DFT results

SrGa2O4 (P21/c) by PBE (remark: of the electrons alone, at long wavelengths) -> refr. index 1.85, birefringence Δn 0.0457
LaSbS<sub>2</sub>Br<sub>2</sub> (P2<sub>1</sub>/c) by LDA -> E<sub>form</sub> -1.4 eV/atom
samarium scandate (SmScO<sub>3</sub>) (Pnma), r²SCAN-relaxed geometry by HSE06 (remark: 4f levels left out) -> calculated E<sub>g</sub> (direct) 6.23 eV; vs measured: SmScO3 (Pnma): band gap = 5.55 eV (film, ellipsometry)
ilmenite NaBiO3 (R-3) by r²SCAN -> mean atomic volume 14 Å3/atom; vs measured: volume = 14.30 Å³/atom (diffraction)